| compound | symmetry | system | lab value | method | remark | result |
|---|---|---|---|---|---|---|
| Ca2ZrPbO6 | P4/mmm | - | - | TPSS | - | theoretical band gap 1.03 eV |
| B2 AgCd | - | - | - | GGA-PBE | - | density of states within about 0.2 eV of the Fermi level 0.263 states/eV per atom; mean Fermi velocity 14.40 10⁵ m/s; shear modulus (Hill average) 16.72 GPa; Young's modulus (Hill average) 46.68 GPa; elastic constant C11 77.48 GPa; elastic constant C12 73.05 GPa |
| Li2CdTa2O7 | I4/mmm | - | - | MACE-MPA-0 (machine-learned potential) | - | volume 12.2 Å³ per atom |
| Ti8CN3 | C222 | +3.6% biaxial strain in the (001) plane | - | LDA | - | density of states within about 0.4 eV of the Fermi level 0.519 states/eV per atom; energy relative to the unstrained cell 29.64 meV/atom; mean in-plane stress, positive in tension 10.41 GPa |
| Sc2GeSiO7 | Cm, monoclinic | - | - | GGA-PBEsol | - | mean electron mass 2.30 electron masses |
| W2MoO9 | Cmmm, orthorhombic | - | - | r²SCAN | - | theoretical band gap 0.56 eV |
| KYIrO4 | I4mm | - | - | GGA-PBEsol | - | net moment 0.06 μB per atom |
| hexagonal Na3Sb | P63/mmc, hexagonal | uniaxially strained by +3% along [1-100], zero transverse strain | - | GGA-PBEsol | without LO-TO splitting | top optical phonon 202 cm⁻¹ |
| Ga5AlN6 | P3m1, trigonal | - | - | GGA-PBEsol | - | elastic constant C33 381.3 GPa; elastic constant C44 93.26 GPa; Poisson's ratio (Hill average) 0.261; Vickers hardness (empirical estimate) 16.43 GPa; longitudinal speed of sound in a polycrystal 7.701 km/s; transverse speed of sound in a polycrystal 4.381 km/s |
| Nb3VO8 | Cmmm | - | - | r²SCAN | not the ground state | lattice constant a 6.706 Å; lattice constant b 6.768 Å; lattice constant c 6.066 Å; density 5.521 g/cm³; mean distance to the nearest neighbour 1.999 Å; shortest distance from O to its first shell of neighbours 1.984 Å |
| NbPt2 | Immm, orthorhombic | - | volume = 15.60 Å³/atom (diffraction) | vdW-DF-cx | - | volume 15.6 Å³ per atom |
| cubic ReO3 | - | - | - | AM05 | doubtful | density of states within about 0.2 eV of the Fermi level 0.218 states/eV per atom |